Simulation summary

According to DFT-r2SCAN, Mg3SnSe2Te2 (Pmmm) (+1.5% uniaxial strain along [001]) has a lattice constant a of 4.082 Å, a unit-cell parameter b of 5.973 Å, a lattice parameter c of 8.376 Å, a theoretical density of 4.917 g/cm^3, an average distance from each atom to its closest neighbor of 2.882 Å and a minimum first-shell distance around Mg of 2.812 Å.
According to DFT-PBEsol, SnGe2C3 (Imm2) has a lattice constant a of 3.329 Å, a unit-cell parameter b of 10.01 Å, a lattice parameter c of 4.731 Å, a theoretical density of 6.321 g/cm^3 and an average distance from each atom to its closest neighbor of 2.003 Å.
At the DFT-PBEsol level, CaSrSn2O6 (P4/mmm) (at 3 GPa) shows a lattice constant a of 4.015 Å, a lattice parameter c of 8.028 Å, a theoretical density of 5.916 g/cm^3, an average distance from each atom to its closest neighbor of 2.169 Å, a minimum first-shell distance around Sr of 2.839 Å and a distance from strontium to the furthest atom in its first coordination sphere of 2.862 Å.
According to DFT-r2SCAN, ordered W0.75Mo0.25Ge0.25Si1.75 (Cm) has a lattice constant a of 8.484 Å, a unit-cell parameter b of 3.226 Å, a lattice parameter c of 12.47 Å, a theoretical density of 9.313 g/cm^3, an average distance from each atom to its closest neighbor of 2.592 Å and a β (conventional cell) of 106.7 degrees.
According to DFT-r2SCAN, TaWCN (Pm) has a lattice constant a of 5.063 Å, a unit-cell parameter b of 2.925 Å, a lattice parameter c of 11.54 Å, a theoretical density of 15.18 g/cm^3, an average distance from each atom to its closest neighbor of 2.182 Å and a β (conventional cell) of 90.10 degrees.
According to DFT-PBEsol, Pt5Ba (P6/mmm) (+1% biaxial strain in the (11-20) plane) has a lattice constant a of 5.560 Å, a lattice parameter c of 4.340 Å, a theoretical density of 16.07 g/cm^3, an average distance from each atom to its closest neighbor of 2.773 Å, a minimum first-shell distance around Ba of 3.180 Å and a distance from barium to the furthest atom in its first coordination sphere of 3.527 Å. As measured, unstrained Pt5Ba (CaCu5 type, P6/mmm) has a density of 16.21 g/cm³ (X-ray density, X-ray powder diffraction). As measured, unstrained Pt5Ba (P6/mmm) has a = 5.51, c = 4.34 Å (quoted from Pearson's handbooks).
At the DFT-PBE level, CeBaNCl3 (Ima2) (+2.4% biaxial strain in the (001) plane) shows a lattice constant a of 6.372 Å, a unit-cell parameter b of 7.001 Å, a lattice parameter c of 14.93 Å, a theoretical density of 3.966 g/cm^3, an average distance from each atom to its closest neighbor of 2.691 Å and a minimum first-shell distance around N of 2.100 Å.
According to rVV10, monoclinic GeP (C2/m) has a lattice constant a of 15.51 Å, a unit-cell parameter b of 3.716 Å, a lattice parameter c of 9.355 Å, a theoretical density of 3.903 g/cm^3, an average distance from each atom to its closest neighbor of 2.393 Å and a β (conventional cell) of 101.2 degrees. When it is measured, a = 15.14, b = 3.638, c = 9.19 Å (on the paper's own axes). When GeP (tetragonal high-pressure phase (distorted NaCl), quenched, I4mm) is measured, the density is 4.9 g/cm³ (X-ray density).
At the DFT-r2SCAN level, B2 ruthenium aluminide (at 6 GPa) shows a lattice constant a of 2.957 Å, a theoretical density of 8.226 g/cm^3, an average distance from each atom to its closest neighbor of 2.561 Å, a minimum first-shell distance around Al of 2.561 Å, a distance from aluminum to the furthest atom in its first coordination sphere of 2.561 Å and a volume change of -2.515 %. In experiments on RuAl (Pm-3m) at ambient pressure, a = 2.992 Å (diffraction). In experiments on RuAl (B2, Pm-3m) at ambient pressure, the density is 7.95 g/cm³.
At the DFT-r2SCAN level, TaWMoP3 (Cm) shows a lattice constant a of 8.588 Å, a unit-cell parameter b of 3.260 Å, a lattice parameter c of 6.517 Å, a theoretical density of 10.29 g/cm^3, an average distance from each atom to its closest neighbor of 2.461 Å and a β (conventional cell) of 101.6 degrees.
According to DFT-PBEsol, Ag3AsSe3 (R3c) (+2.25% biaxial strain in the (0001) plane) has a lattice constant a of 11.59 Å, a lattice parameter c of 8.096 Å, a theoretical density of 6.720 g/cm^3, an average distance from each atom to its closest neighbor of 2.525 Å, a minimum first-shell distance around As of 2.460 Å and a distance from arsenic to the furthest atom in its first coordination sphere of 2.460 Å. When unstrained Ag3AsSe3 (R3c) is measured, a = 11.299, c = 8.759 Å (diffraction).
At the PBE+U level, Pd2V3O9 (Cc) shows a lattice constant a of 7.511 Å, a unit-cell parameter b of 17.00 Å, a lattice parameter c of 6.846 Å and a β (conventional cell) of 120.3 degrees.
At the PBE+D3(BJ) level, SnPtS4 (P2/m) shows a lattice constant a of 5.300 Å, a unit-cell parameter b of 3.628 Å, a lattice parameter c of 6.251 Å, a theoretical density of 6.107 g/cm^3, an average distance from each atom to its closest neighbor of 2.428 Å and a β (conventional cell) of 90.78 degrees.
According to DFT-r2SCAN, B3PAs2 (Imm2) has a lattice constant a of 3.323 Å, a unit-cell parameter b of 9.968 Å, a lattice parameter c of 4.701 Å, a theoretical density of 4.547 g/cm^3 and an average distance from each atom to its closest neighbor of 1.996 Å.
At the DFT-PBEsol level, Ni4Pt3CoSi8 (Cm) (-0.5% uniaxial strain along [001]) shows a lattice constant a of 10.52 Å, a unit-cell parameter b of 6.848 Å, a lattice parameter c of 5.735 Å, a theoretical density of 8.870 g/cm^3, an average distance from each atom to its closest neighbor of 2.300 Å and a minimum first-shell distance around Pt of 2.403 Å.
According to DFT (LDA), ordered Hf0.5Zr0.25Ti0.25O2 (P-42m) (-1% biaxial strain in the (001) plane) has a lattice constant a of 4.936 Å, a lattice parameter c of 5.035 Å, a theoretical density of 8.448 g/cm^3, an average distance from each atom to its closest neighbor of 1.968 Å, a minimum first-shell distance around Ti of 1.849 Å and a distance from titanium to the furthest atom in its first coordination sphere of 1.849 Å.
At the DFT-PBE level, Al12MnTb2 (P4/nbm) shows a lattice constant a of 5.897 Å and a lattice parameter c of 16.47 Å.
According to DFT-PBEsol, GaAlNP (P3m1) (-1% uniaxial strain along [11-20]) has a lattice constant a of 3.503 Å, a lattice parameter c of 5.824 Å, a theoretical density of 3.829 g/cm^3, an average distance from each atom to its closest neighbor of 2.031 Å, a minimum first-shell distance around Ga of 2.087 Å and a distance from gallium to the furthest atom in its first coordination sphere of 2.336 Å.
According to DFT-PBE, chalcopyrite copper indium telluride (+1.5% biaxial strain in the (110) plane) has a lattice constant a of 6.309 Å, a lattice parameter c of 12.83 Å, a theoretical density of 5.642 g/cm^3, an average distance from each atom to its closest neighbor of 2.684 Å, a minimum first-shell distance around Te of 2.621 Å and a distance from tellurium to the furthest atom in its first coordination sphere of 2.887 Å. As measured, unstrained CuInTe2 (I-42d) has a = 6.179, c = 12.36 Å. As measured, unstrained CuInTe2 (chalcopyrite, I-42d) has a density of 6.1 g/cm³.
According to DFT-PBE, ordered In0.125Ga0.875P0.125As0.875 (Cm) has a lattice constant a of 27.74 Å, a unit-cell parameter b of 4.070 Å, a lattice parameter c of 7.051 Å, a theoretical density of 4.996 g/cm^3, an average distance from each atom to its closest neighbor of 2.471 Å and a β (conventional cell) of 104.7 degrees.
At the DFT-PBEsol level, ordered Hf0.75Zr0.25O2 (I-42m) (+2% uniaxial strain along [001]) shows a lattice constant a of 5.041 Å, a lattice parameter c of 10.50 Å, a theoretical density of 9.398 g/cm^3, an average distance from each atom to its closest neighbor of 2.062 Å, a minimum first-shell distance around O of 2.055 Å and a distance from oxygen to the furthest atom in its first coordination sphere of 2.626 Å.
According to DFT-PBEsol, Al3Pt5 (Pbam) (-1.2% biaxial strain in the (001) plane) has a lattice constant a of 5.345 Å, a unit-cell parameter b of 10.63 Å, a lattice parameter c of 4.009 Å, a theoretical density of 15.40 g/cm^3, an average distance from each atom to its closest neighbor of 2.559 Å and a minimum first-shell distance around Pt of 2.506 Å. In the lab, Al3Pt5 (Ge3Rh5 type, Pbam) shows a = 5.417, b = 10.704, c = 3.956 Å (powder XRD with LaB6 standard, on the paper's own axes). In the lab, unstrained Al3Pt5 (Pbam) shows a density of 15.342 g/cm³ (X-ray).
According to DFT-PBEsol, Sn2PbBaO6 (P4/mmm) has a lattice constant a of 4.097 Å.
According to rVV10, WMoSTe3 (P3m1) (-1.2% uniaxial strain along [1-100]) has a lattice constant a of 3.469 Å, a lattice parameter c of 13.80 Å, a theoretical density of 7.962 g/cm^3, an average distance from each atom to its closest neighbor of 2.657 Å, a minimum first-shell distance around Te of 2.743 Å and a distance from tellurium to the furthest atom in its first coordination sphere of 2.767 Å.